| Crystal | Symmetry | System | Functional | Remark | ω_max(Γ) [cm⁻¹] | measured |
|---|---|---|---|---|---|---|
| NiPdIn4 | P4/mmm | - | PBEsol | without LO-TO splitting | 187 | - |
| TaHf₃P | Pm-3m | - | MACE-MPA-0 (machine-learned potential) | without LO-TO splitting | 415 | - |
| rock-salt InP | Fm-3m | -2.25% uniaxial strain along [111] | r2SCAN | without LO-TO splitting | 164 | InP (F-43m): highest zone-centre phonon = 304 cm⁻¹ (at room temperature, by Raman scattering, on a single crystal) |
| ZnBe₃Se₄ | Amm2 | - | PET-OMat-S (machine-learned potential) | without LO-TO splitting | 553 | - |
| Bi₂Mn₂Ba | I4/mmm | - | r2SCAN | without LO-TO splitting | 184 | - |
| purple plague (AuAl₂) | - | -1.5% biaxial strain in the (111) plane | optB86b-vdW | without LO-TO splitting | 269 | - |
| PtAuWV | Pmmm | - | PET-OMat-S (machine-learned potential) | without LO-TO splitting | 191 | - |
| Zn₂Mo₂C | P6₃/mmc | - | PET-OMAD-S (machine-learned potential) | without LO-TO splitting | 679 | - |
| BN | P-6m2 | -4.5% uniaxial strain along [1-100] | LDA | without LO-TO splitting | 1517 | unstrained BN (hexagonal, AA' stacking, P63/mmc): highest zone-centre phonon = 1367 cm⁻¹ (infrared spectroscopy) |
| ZrKNO₅ | C2/c | - | r2SCAN | without LO-TO splitting | 935 | - |
| In₃V₄ | P6/mmm | - | HSE03 | not the ground state; doubtful: the pseudopotential, basis or grid may have caused an error; without LO-TO splitting | 407 | - |
| ScAgSe₂ | R-3m | - | PBEsol | without LO-TO splitting | 239 | - |
| Cd₅OSe₄ | I-4m2 | on the lattice of Cd5OS4 | HSE06 | without LO-TO splitting | 429 | - |
| silver indium diselenide | P3m1 | - | PBEsol | without LO-TO splitting | 216 | AgInSe2 (I-42d): highest zone-centre phonon = 219 cm⁻¹ (single crystal, polarised far-infrared reflectivity at room temperature) |
| Sr₃BaSbBr₅ | Imm2 | - | r2SCAN | without LO-TO splitting | 148 | - |
| HgBr₃ | C2 | - | PBEsol | without LO-TO splitting | 191 | - |
| LaCdSi | I41md | on the lattice of LaAgSi | PBEsol | without LO-TO splitting | 337 | - |
| MgHfNiZn | F-43m | - | LDA | without LO-TO splitting | 291 | - |
| LuLaSi₂O₇ | C2 | - | PBEsol | without LO-TO splitting | 972 | - |
| Ga₂In₂Ba | I4/mmm | at 2 GPa | PET-OMat-S (machine-learned potential) | without LO-TO splitting | 205 | - |
| Al₃B₂As₅ | Imm2 | - | HSE06 | without LO-TO splitting | 618 | - |
| GaCo₃Sc₂ | R-3m | at 10 GPa | PBEsol | without LO-TO splitting | 393 | - |
| Al6P5As | Pmm2 | - | PBEsol | without LO-TO splitting | 454 | - |
| Nb8AsP7 | Cmm2 | -0.8% biaxial strain in the (010) plane | PBEsol | without LO-TO splitting | 415 | - |
| ScRhTe | F-43m | - | rev-vdW-DF2 | without LO-TO splitting | 212 | - |
| ZnBe₅ | F-43m | - | LDA | without LO-TO splitting | 900 | - |
| Sn₂PtBa | R-3m | - | PBEsol | without LO-TO splitting | 153 | - |
| Cu6SnGe | P-6m2 | - | PBEsol | without LO-TO splitting | 235 | - |
| GaInSr | P3m1 | - | HSE06 | doubtful: it relaxed to a cell whose proportions differ from the given one's by over 8%; without LO-TO splitting | 195 | - |
| iron palladium | I4₁/amd | +1% biaxial strain in the (001) plane, other dimensions held | HSE06 | without LO-TO splitting | 237 | - |
| In₄CdSb₄Se | R3m | - | PBEsol | without LO-TO splitting | 198 | - |
| hydrogen | Pa-3 | - | HSE06+D3 | without LO-TO splitting | 4347 | H2 (P63/mmc): highest zone-centre phonon = 4150 cm⁻¹ (coherent Raman spectroscopy of the Q1(0) vibron) |